Simulation summary

rhombohedral MgPbSSe in R3m | PET-MAD-S 1.6 (machine-learned potential) | elastic tensor component C44 38.34 GPa
NbWReS6, 2D form, uniaxial strain of -1% in the sheet plane, transverse to the shortest primitive vector | DFT-LDA | ionization potential (IP) 5.97 eV
L12 AgAu3 in Pm-3m | GGA-PBEsol | unit-cell edge length a 4.070 Å | crystallographic density Dx 17.21 g/cm3 | mean NN distance 2.878 Å | minimum first-shell coordination distance d_min of Au 2.878 Å | largest Au–ligand distance in the first coordination shell 2.878 Å
orthorhombic PbGeSi4 in Imm2 | GGA-PBE (remark: doubtful: it includes the strain energy of another functional's geometry) | enthalpy of formation 0.23 eV per atom
orthorhombic CsNiSnF7 in Cmcm | PBE+U | atomic volume 15.5 Å³ per atom
monoclinic Rb6ClBr5 in C2/m, under biaxial strain of +1% in the (100) plane, other dimensions fixed | GGA-PBEsol | electron band mass 0.32 m₀
monoclinic ZnGeO3 in C2/c | rigid-ion Morse (force field) | atomic volume 13.3 Å³ per atom
SnSiC2 in R3m, +2.4% biaxial strain in the (0001) plane | PET-OMAD-S (machine-learned potential) (remark: without LO-TO splitting) | maximum zone-center phonon frequency (no LO-TO splitting) 772 cm-1
cubic MnFe3 in Pm-3m, under biaxial strain of +1.5% in the (001) plane, other dimensions fixed | MACE-MPA-0 (machine-learned potential) (remark: without LO-TO splitting) | maximum zone-center phonon frequency (no LO-TO splitting) 163 cm-1
tetragonal Ba2ZrTiO6 in P4/mmm, under biaxial strain of +3% in the (100) plane, other dimensions fixed | DFT-LDA | calculated minimum direct energy gap 1.941 eV
tetragonal Co3Ni3Cd2C2 in P4mm | MACE-MPA-0 (machine-learned potential) | atomic volume 11.4 Å³ per atom
cubic elpasolite Rb2KVF6 | DFT-LDA | atomic volume 16.1 Å³ per atom [measured: volume = 17.36 Å³/atom (diffraction)]
Sb2WO6 in Aea2, -3% biaxial strain in the (001) plane, other dimensions held | MACE-MPA-0+D3(BJ) (machine-learned potential) (remark: doubtful: it relaxed to a cell whose proportions differ from the given one's by over 8%) | energy relative to the unstrained structure 17.09 meV atom⁻¹ | mean biaxial stress (tension positive) -6.976 GPa
hexagonal WAsBr in P63mc | optB86b-vdW | atomic volume 20.4 Å³ per atom
rhombohedral Pb3AsPO8 in R3m, P = 2 GPa | PBE0@PBE | calculated energy gap 5.18 eV
Hg3STe2 in P-3m1 | MACE-MPA-0 (machine-learned potential) | enthalpy of formation 0.00 eV per atom